Simulation summary

| crystal | space group | case | theory | remark | result | measured |
|---|---|---|---|---|---|---|
| KMgBi | #129 | at 4 gigapascals | DFT-r2SCAN | - | atomic volume 29.5 Å³/atom | - |
| ScTiPtGa | #99 | - | DFT-PBEsol | - | electrical resistivity at 300 K 42.3 μΩ·cm | - |
| 2H-AgAlO2 | - | +0.75% (11-20) biaxial strain | DFT-r2SCAN | without LO-TO splitting | ω_max(Γ) 796 cm^-1 | unstrained AgAlO2 (3-layer polytype, R-3m): highest zone-centre phonon = 711 cm⁻¹ (powder, Raman) |
| Ag3Cu | #221 | - | r2SCAN+D3(BJ) | - | DOS within ~0.2 eV of E_F 0.253 states/eV per atom | - |
| Rb3Na3As2 | #166 | - | r2SCAN+SOC | doubtful | harmonic mean of the directional hole effective masses 2.222 m0 | - |
| Ga2PAs | #26 | - | DFT-PBEsol | - | lowest q = 0 optical phonon frequency ν_opt (minus sign if imaginary) 58.37 cm^-1 | - |
| Pb7S2SeTe4 | #160 | - | DFT-r2SCAN | doubtful | CBM effective mass 0.21 m0 | - |
| RbCdSbF6 | #149 | - | DFT-PBEsol | - | ΔE_f -2.35 eV per atom | - |
| PdNi2Al | #123 | at 5 gigapascals | WC | - | DOS within ~0.2 eV of E_F 0.875 states/eV per atom; Fermi-surface average of v_F 2.623 10⁵ m/s; spin polarization ratio near the Fermi energy -41.91 %; maximum atom-resolved spin moment 0.296 μ_B | - |
| Ba3MgO4 | #194 | - | DFT-PBEsol | - | ΔE_f -2.32 eV per atom | - |
| GaAl2P3 | #119 | +2.4% strain along the [001] axis, no transverse cell relaxation | GFN1-xTB (tight binding) | - | E(ε) − E(0) 3.936 meV/atom; uniaxial stress σ (positive in tension) 2.399 GPa | - |
| Ga2S2Te | #9 | +3% strain along the [100] axis, no transverse cell relaxation | DFT-HSE06 | - | largest S–ligand distance in the first coordination shell 2.384 Å | - |
| Na4H2O2BrCl | Pm | -3% uniaxial strain along [010] | DFT-PBEsol | - | E(ε) − E(0) 2.711 meV/atom; uniaxial stress σ (positive in tension) -1.855 GPa | - |
| Sr2Mg2Ag4Al3In | Cm | - | DFT-HSE06 | - | DOS within ~0.4 eV of E_F 0.344 states/eV per atom; alloy formation enthalpy from the P-3m1 parent compounds SrMgAg2In2 and SrMgAg2Al2 3.172 meV/atom | - |
| Ca3ZnN2O | #123 | - | DFT-PBEsol | without LO-TO splitting | ω_max(Γ) 689 cm^-1 | - |
| ZnIn2TiO6 | #146 | - | r2SCAN+D3(BJ) | - | ΔE_f -2.24 eV per atom | - |